Computed values

With r2SCAN, we obtain for Gd$_{2}$Pt$_{4}$ZnSi$_{3}$ (P$\bar{4}$m2, #115) a volume of 17.6 Å³ per atom.

Calculations on CaV$_{4}$O$_{10}$ (Pmm2, #25) with r2SCAN+U yield a volume of 12.9 Å³ per atom.

Calculations on Ba$_{6}$Ag$_{2}$Au (P2$_{1}$/c, #14) with r2SCAN yield a volume of 46.8 Å³ per atom.

Calculations on Tl$_{9}$NpTe$_{6}$ (I4/m, #87) with r2SCAN+rVV10 yield a volume of 32.7 Å³ per atom.

With r2SCAN, we obtain for Ag$_{5}$GaSn (C2/c, #15) a volume of 18.3 Å³ per atom.

Calculations on CaGeBr$_{4}$ (C2/m, #12) with r2SCAN+rVV10 yield a volume of 30.6 Å³ per atom.

With r2SCAN, we obtain for Zr$_{2}$Au$_{3}$Ga (Pmm2, #25) a volume of 18.4 Å³ per atom.

With r2SCAN, we obtain for Ca$_{3}$Mg$_{4}$Au$_{4}$ (Immm, #71) a volume of 22.9 Å³ per atom.

With r2SCAN, we obtain for Y$_{2}$InGa$_{2}$ (P4/mbm, #127) a volume of 22.9 Å³ per atom.

With r2SCAN+rVV10, we obtain for C$_{11}$H$_{9}$F$_{3}$N$_{4}$O$_{2}$ (P$\bar{1}$, #2) a volume of 9.5 Å³ per atom.

Calculations on TiNbMo (P3m1, #156) with r2SCAN yield a volume of 16.7 Å³ per atom.

With r2SCAN, we obtain for BaSn4(PO4)6 (R-3) a volume of 13.6 Å³ per atom.

When Mg2Ni (P6222) is measured, the volume is 17.25 Å³/atom (diffraction). Calculations on Mg2Ni (I4/mcm) with r2SCAN yield a volume of 16.8 Å³ per atom.

Calculations on TaNbGa$_{2}$ (Pmc2$_{1}$, #26) with r2SCAN yield a volume of 16.4 Å³ per atom.

With r2SCAN+rVV10, we obtain for Ni$_{2}$CoSe$_{6}$ (C2/m, #12) a volume of 19.2 Å³ per atom.

Calculations on Ti$_{6}$InGa$_{2}$ (P4$_{2}$/mnm, #136) with r2SCAN yield a volume of 17.1 Å³ per atom.

Calculations on K$_{2}$SrNp$_{2}$O$_{7}$ (I4/mmm, #139) with r2SCAN+U yield a volume of 17.1 Å³ per atom.

Calculations on Ca$_{6}$Mg$_{2}$Ir (Fm$\bar{3}$m, #225) with r2SCAN yield a volume of 35.2 Å³ per atom.

Calculations on LiGd$_{3}$S$_{4}$ (Pm$\bar{3}$m, #221) with r2SCAN yield a volume of 21.4 Å³ per atom.

With r2SCAN, we obtain for YPtCrO$_{6}$ (P$\bar{3}$1c, #163) a volume of 11.9 Å³ per atom.

With r2SCAN+rVV10, we obtain for MgInBi (Pnma, #62) a volume of 28.0 Å³ per atom.

Calculations on BaPt$_{5}$Sn$_{3}$ (Cmcm, #63) with r2SCAN yield a volume of 21.8 Å³ per atom.

With r2SCAN+rVV10, we obtain for SnSb$_{2}$Te$_{3}$ (P$\bar{3}$m1, #164) a volume of 31.9 Å³ per atom.

With r2SCAN, we obtain for Ta$_{4}$WCr (P4/mmm, #123) a volume of 16.6 Å³ per atom.

With r2SCAN, we obtain for La$_{5}$Fe$_{2}$ (C2/c, #15) a volume of 29.6 Å³ per atom.

Calculations on Pt$_{3}$Sn$_{4}$ (R$\bar{3}$m, #166) with r2SCAN yield a volume of 21.3 Å³ per atom.

Calculations on CaY2Pt (Cmcm) with r2SCAN yield a volume of 28.7 Å³ per atom.

With r2SCAN, we obtain for Co$_{5}$Ir$_{4}$ (I4/mmm, #139) a volume of 12.5 Å³ per atom.

Calculations on ScMgPd$_{2}$Al$_{2}$ (P$\bar{3}$m1, #164) with r2SCAN yield a volume of 16.8 Å³ per atom.

With r2SCAN, we obtain for Fe3PdPt6 (P21/m) a volume of 14.5 Å³ per atom.

Calculations on Rh$_{3}$Bi$_{2}$Te$_{2}$ (P2$_{1}$/c, #14) with r2SCAN yield a volume of 22.8 Å³ per atom.

Calculations on Na$_{3}$LaNp$_{2}$Te$_{6}$ (C2/m, #12) with r2SCAN+rVV10 yield a volume of 33.2 Å³ per atom.